Computed values

| crystal | space group | system | functional | volume [Å³ per atom] | experiment |
|---|---|---|---|---|---|
| BeCuAgSiS4 | I-4 | - | r2SCAN meta-GGA | 17.9 | - |
| MgBePb2As4 | I-4 | - | r2SCAN+rVV10+SOC | 25.7 | - |
| MgHgTe2 | P-4m2 | - | DFT-LDA | 33.0 | - |
| Ru2AlP | P4/mmm | - | SCAN | 12.6 | - |
| Hf2Se3Te | Cm | at 2 GPa | rev-vdW-DF2 | 25.2 | - |
| LaBiGa2O6 | R3 | - | r2SCAN meta-GGA | 11.9 | - |
| alpha-titanium | - | - | HSE03 | 17.2 | volume = 17.64 Å³/atom (diffraction) |
| LiHg2AlSe4 | I-4 | +1% biaxial strain in the (110) plane | DFT (PBEsol) | 25.8 | - |
| rocksalt cadmium monoxide | - | - | DFT (PBEsol) | 12.9 | volume = 12.95 Å³/atom (diffraction) |
| CaCdAsCl | R-3m | - | r2SCAN+D3(BJ) | 24.5 | - |
| Zr4In3 | P6/mmm | - | MACE-MPA-0 (machine-learned potential) | 22.3 | - |
| LaBi2O4Cl | P4/mmm | - | PBEsol+D3(BJ)+U | 16.8 | - |
| SrMgZn2 | R3m | - | SevenNet-l3i5 (machine-learned potential) | 25.7 | - |
| La6As2PSb3 | C2/m | - | PET-MAD-S 1.6 (machine-learned potential) | 31.7 | - |
| Sr2WO5 | C2/c | -1.2% biaxial strain in the (001) plane | DFT (PBEsol) | 14.2 | - |
| AlN | F-43m | +1.5% uniaxial strain along [111] | DFT-LDA | 10.4 | unstrained AlN (P63mc): volume = 10.43 Å³/atom (diffraction) |
| La4RuIrAg2 | Pm | - | DFT (PBEsol) | 25.4 | - |
| WTi3CN | Amm2 | - | DFT (PBEsol) | 12.3 | - |
| TiPtAl2 | Fm-3m | - | EAM (force field) | 16.6 | - |
| Co2NiSi6 | P-3m1 | - | r2SCAN meta-GGA | 12.6 | - |
| Na3ScCl6 | R-3 | - | r2SCAN+D3(BJ)-ATM | 24.3 | - |
| Ge3Si2C | I-4m2 | - | r2SCAN meta-GGA | 18.0 | - |
| τ-MnAl | P4/mmm | +0.5% uniaxial strain along [100] | DFT (PBEsol) | 12.8 | - |
| TaB2F8 | C2/m | - | r2SCAN+rVV10 | 13.3 | - |